First-principles data

Q: What does r2SCAN+U give for W7MoSi16O48 (C2)?
A: The mean atomic volume is 12.3 Å³ per atom.

Task: estimate the r2SCAN meta-GGA result for TmPaTc2 (#225).
Answer: mean atomic volume 19.4 Å³ per atom

Task: estimate the r2SCAN meta-GGA result for Sr2Rh (#164).
Answer: mean atomic volume 38.1 Å³ per atom

Q: What does r2SCAN meta-GGA give for ordered Mg1.5Hg0.5Rh (#123)?
A: The mean atomic volume is 16.3 Å³ per atom.

Task: estimate the r2SCAN meta-GGA result for CaPt5As (#123).
Answer: mean atomic volume 16.8 Å³ per atom

Task: estimate the r2SCAN meta-GGA result for Ag8Mg3Ga4MoF28 (#6).
Answer: mean atomic volume 13.1 Å³ per atom

Task: estimate the r2SCAN meta-GGA result for TmYPd (#62).
Answer: mean atomic volume 24.6 Å³ per atom

Task: estimate the r2SCAN+rVV10 result for SrAu2SiSe4 (#23).
Answer: mean atomic volume 25.9 Å³ per atom

Task: estimate the r2SCANh result for Be16Si16BiAs31 (#5).
Answer: mean atomic volume 19.1 Å³ per atom

Q: What does r2SCAN meta-GGA give for Mg2Pd5Te (#55)?
A: The mean atomic volume is 16.2 Å³ per atom.

Task: estimate the HSE06 hybrid DFT result for Bi2NiO6 (#136).
Answer: mean atomic volume 12.4 Å³ per atom

Task: estimate the r2SCAN meta-GGA result for Ba2Ca2Al15 (#166).
Answer: mean atomic volume 21.0 Å³ per atom

Q: What does r2SCAN meta-GGA give for Ca19Ag8N7 (#225)?
A: The mean atomic volume is 22.3 Å³ per atom.
As measured, it has a volume of 23.57 Å³/atom (diffraction).

Q: What does r2SCAN+rVV10 give for EuCu (Pnma)?
A: The mean atomic volume is 24.1 Å³ per atom.

Q: What does r2SCAN meta-GGA give for rock-salt yttrium nitride (#225)?
A: The mean atomic volume is 14.7 Å³ per atom.
In experiments on it, the volume is 14.50 Å³/atom (diffraction).

Q: What does r2SCAN meta-GGA give for Hf24Ta24N24Cl (#42) (NM calculation)?
A: The mean atomic volume is 14.1 Å³ per atom.

Q: What does r2SCAN+rVV10 give for BiSnO2Cl (#63)?
A: The mean atomic volume is 18.0 Å³ per atom.

Q: What does r2SCAN meta-GGA give for SrCu2Sb2 (#139)?
A: The mean atomic volume is 23.0 Å³ per atom.

Q: What does r2SCANh give for Tl2Cu2SnTe4 (#42)?
A: The mean atomic volume is 29.2 Å³ per atom.

Q: What does r2SCAN+U give for FeSb3O6 (#36)?
A: The mean atomic volume is 16.3 Å³ per atom.

Q: What does r2SCAN meta-GGA give for SmRhBi (Pnma)?
A: The mean atomic volume is 23.1 Å³ per atom.

Task: estimate the r2SCAN meta-GGA result for SmCuGe (#194).
Answer: mean atomic volume 20.0 Å³ per atom

Q: What does r2SCAN+rVV10 give for Li6Ag2Sn (#164)?
A: The mean atomic volume is 16.8 Å³ per atom.

Task: estimate the HSE06 hybrid DFT result for perovskite KZnF3 (Pm-3m).
Answer: mean atomic volume 13.6 Å³ per atom
Experiment gives it a volume of 13.29 Å³/atom (diffraction).

Q: What does r2SCAN meta-GGA give for Hf2Co2Ga (#71)?
A: The mean atomic volume is 15.6 Å³ per atom.

Task: estimate the HSE06 hybrid DFT result for LaMoO4 (#88).
Answer: mean atomic volume 14.2 Å³ per atom

Q: What does r2SCAN meta-GGA give for Ti3Zn3O (Fd-3m)?
A: The mean atomic volume is 13.2 Å³ per atom.

Task: estimate the DFT (PBEsol) result for Zr3Ga (Pm-3m).
Answer: mean atomic volume 19.8 Å³ per atom

Task: estimate the r2SCAN meta-GGA result for GaAl3P4 (P-43m).
Answer: mean atomic volume 20.4 Å³ per atom

Q: What does r2SCAN+rVV10 give for Rb13Ir26Sb26O (#87) (NM calculation)?
A: The mean atomic volume is 25.6 Å³ per atom.

Q: What does r2SCAN+U give for Ni6GeO8 (Fm-3m)?
A: The mean atomic volume is 9.7 Å³ per atom.

Q: What does r2SCAN meta-GGA give for pyrochlore neodymium hafnate?
A: The mean atomic volume is 13.8 Å³ per atom.